Computed values

DFT (PBEsol) run on W finished: EPC constant λ = 0.299, mean free path of electrons at 300 K = 17.12 nm [lab value: electron–phonon coupling constant 0.28 (empirical, from tunnelling, Tc and specific heat)]
DFT (PBEsol) run on fluorite-type PtGa2 [Fm-3m], at 6 GPa (remark: doubtful) finished: EPC constant λ = 0.681
DFT (PBEsol) run on Ca3SiN [Pm-3m] (remark: doubtful) finished: EPC constant λ = 0.397
DFT (PBEsol) run on VB [Cmcm], on the lattice of TaB finished: EPC constant λ = 0.302, mean free path of electrons at 300 K = 6.490 nm
DFT (PBEsol) run on Rh2P [Fm-3m] finished: EPC constant λ = 0.177, mean free path of electrons at 300 K = 24.91 nm
DFT (PBEsol) run on ordered W0.5Mo0.5 [P21/m] finished: EPC constant λ = 0.340, mean free path of electrons at 300 K = 14.73 nm
DFT (PBEsol) run on CrB-type NbB, +2.25% shear, axes [010] and [001] finished: EPC constant λ = 0.232, mean free path of electrons at 300 K = 16.83 nm
DFT (PBEsol) run on Hf [Fm-3m] finished: EPC constant λ = 1.098, mean free path of electrons at 300 K = 2.363 nm [lab value: Hf (P63/mmc): electron–phonon coupling constant 0.34 (by McMillan's formula)]
DFT (PBEsol) run on hexagonal MoP, uniaxial ε_[1-100] = +1.5%, ε⊥ = 0 finished: EPC constant λ = 0.269, mean free path of electrons at 300 K = 10.69 nm
DFT (PBEsol) run on TiWAl6 [Cmmm] (remark: doubtful) finished: EPC constant λ = 0.139, mean free path of electrons at 300 K = 15.12 nm
DFT (PBEsol) run on rock-salt ZrC [Fm-3m] finished: EPC constant λ = 0.173, mean free path of electrons at 300 K = 22.13 nm
DFT (r2SCAN) run on hexagonal MgB2, -1% uniaxial strain parallel to [11-20] finished: EPC constant λ = 0.671, mean free path of electrons at 300 K = 18.71 nm [lab value: unstrained MgB2 (P6/mmm): electron–phonon coupling constant 0.9 (by McMillan's formula, from measured Tc and average phonon energy, mu* = 0.1 assumed)]
DFT (r2SCAN) run on Al, (110) plane strained biaxially by -0.5% (remark: doubtful: the k-mesh, or the interpolation on it, may be too coarse) finished: EPC constant λ = 0.367, mean free path of electrons at 300 K = 27.88 nm [lab value: unstrained Al (Fm-3m): electron–phonon coupling constant 0.38 (by McMillan's formula, inverted McMillan formula from Tc and the Debye temperature)]
DFT (PBEsol) run on B2 CoGa [Pm-3m] finished: EPC constant λ = 0.138, mean free path of electrons at 300 K = 28.32 nm
DFT (PBEsol) run on Zr2Ni [I4/mcm], +2.4% uniaxial strain parallel to [100] finished: EPC constant λ = 0.739, mean free path of electrons at 300 K = 2.106 nm
DFT (r2SCAN) run on fluorite-type LaH2 [Fm-3m], at 5 GPa finished: EPC constant λ = 0.245, mean free path of electrons at 300 K = 9.089 nm